First-principles data

Formula, Space group, System, Method, Remark, Result, measured
Al₂AsSb, P-4m2, -, PBE, -, theoretical E_gap 0.7 eV, -
SiC, P-6m2, uniaxial strain ∥ [1-100]: -2%, rev-vdW-DF2, without LO-TO splitting, highest phonon wavenumber at q = 0 (without LO–TO splitting) 1023 cm^-1, "unstrained SiC (3-layer polytype, F-43m): highest zone-centre phonon = 795 cm⁻¹ (Raman)"
Ni₂MnCo₂Fe₅, P4/mmm, uniaxial strain ∥ [100]: -3%, PBEsol, -, mean atomic volume 11 Å³ per atom, -
Ge2SbAlTe5, P3m1, P3m1 order with 30% unlike pairs, r²SCAN, doubtful: it includes the strain energy of another functional's geometry, configurational energy relative to the ordered P3m1 structure containing 20% unlike pairs 2.791 meV per atom, -
B₆AlSb₇, R3, -, PBE, -, mean atomic volume 20 Å³ per atom, -
Pt₂PdTe₃, Cmc2₁, "(001) biaxial strain, ε = -2%", PET-OMat-S (machine-learned potential), -, total energy per atom referenced to zero strain 7.337 meV per atom; ⟨σ∥⟩ (tension positive) -2.570 GPa, -
Bi₃Hg, I4/mmm, -, WC, doubtful, density of electronic states g(E) within roughly 0.2 eV on either side of the Fermi level 0.537 states/eV per atom, -
Pd₂SeS₃, Pc, -, rev-vdW-DF2, -, mean atomic volume 20 Å³ per atom, -
TaInO₄, Cmmm, "(100) biaxial strain, ε = +2%", PBE, without LO-TO splitting, highest phonon wavenumber at q = 0 (without LO–TO splitting) 756 cm^-1, "unstrained TaInO4 (P2/c): highest zone-centre phonon = 829 cm⁻¹ (powder, Raman scattering)"
CuAg₂Co₉, Pm, -, PET-OMat-S (machine-learned potential), -, lowest zone-center optical phonon frequency (negative if imaginary) 64.74 cm^-1, -
2H-SnS2, P-3m1, "-3.6% uniaxial strain along [1-100], other dimensions held", HSE06@PBE, -, theoretical E_gap 1.9 eV, "unstrained SnS2 (hexagonal, P-3m1): band gap = 2.3 eV"
Mo, -, -, r²SCAN, -, density of electronic states g(E) within roughly 0.2 eV on either side of the Fermi level 0.564 states/eV per atom; Fermi velocity averaged over the Fermi surface 8.394 10⁵ m/s, -
Al₂Mo, I4/mmm, -, PBE, -, mean atomic volume 15 Å³ per atom, -
Sn₂ZrS₃Se₃, -, isolated sheet, r²SCAN, -, theoretical lowest direct bandgap 1.219 eV, -
Bi₂Mg₂Ca, P-3m1, uniaxial strain ∥ [0001]: -1.5%, LDA, without LO-TO splitting, highest phonon wavenumber at q = 0 (without LO–TO splitting) 242 cm^-1, -
ReW₃, R-3m, -, revPBE, doubtful: it includes the strain energy of another functional's geometry, E_f 0.1 eV atom⁻¹, -